Computed values

Within TPSS, brownmillerite-type Sr<sub>2</sub>In<sub>2</sub>O<sub>5</sub> ([100] axis strained by +1.6%, remaining dimensions unchanged) (remark: doubtful) is found to have a hole mass (harmonic mean over directions) of 0.739 m_e.

Within PBE0@PBE, Ge<sub>2</sub>SiN<sub>4</sub> (P2<sub>1</sub>/m) (under biaxial strain of -1.5% in the (001) plane) is found to have a calculated smallest direct gap of 5.344 eV.

Al2PAs (R3m) was studied in GGA-PBE, where its calculated band gap equals 1.5 eV.

HfWV<sub>2</sub>S<sub>8</sub> (P2/m) was studied in revPBE, where its density of states within about 0.4 eV of the Fermi level equals 0.648 states/eV per atom.

Within PET-OMat-S (machine-learned potential), cuprite (dicopper oxide) (+3% uniaxial deformation along [111]) (remark: without LO-TO splitting) is found to have a highest zone-center phonon frequency of 640 cm⁻¹. Experiment gives unstrained Cu2O (cuprite, Pn-3m) a highest zone-centre phonon of 605 cm⁻¹ (single crystal, infrared reflectance with Kramers-Kronig transformation).

Within GGA-PBEsol, a two-dimensional structure of GaBCO is found to have a mean distance to the nearest neighbour of 1.753 Å, a height between the outermost atoms of 2.961 Å, a lattice constant a of 2.858 Å and a mean distance from the Ga site to its 4 nearest neighbours of 1.895 Å.

Within revPBE, BaPdF<sub>4</sub> (I4/mcm) (remark: doubtful) is found to have a hole mass (harmonic mean over directions) of 7.274 m_e.

cubic pyrochlore Cd<sub>2</sub>Re<sub>2</sub>O<sub>7</sub> was studied in WC, where its density of states within about 0.4 eV of the Fermi level equals 0.597 states/eV per atom and its largest spin moment on one atom equals 0.008 μB.

Within HSE, a sheet of In6TeSSe4 (remark: doubtful) is found to have an ionization potential of 5.7 eV.

Within GGA-PBE, Ho9Co2P4 (P4/mbm) is found to have a formation energy of -0.9 eV per atom.

In<sub>2</sub>PSb (Cm) (under biaxial strain of -1.5% in the (001) plane) was studied in MS2, where its density of states within about 0.2 eV of the Fermi level equals 0.398 states/eV per atom.

Within LDA, LiNi<sub>3</sub>Cu<sub>3</sub>Sn (Amm2) (-2.4% equibiaxial strain in (100), other strain components zero) is found to have a density of states within about 0.2 eV of the Fermi level of 0.433 states/eV per atom, an energy relative to the unstrained cell of 16.62 meV/atom and a mean in-plane stress, positive in tension of -10.22 GPa.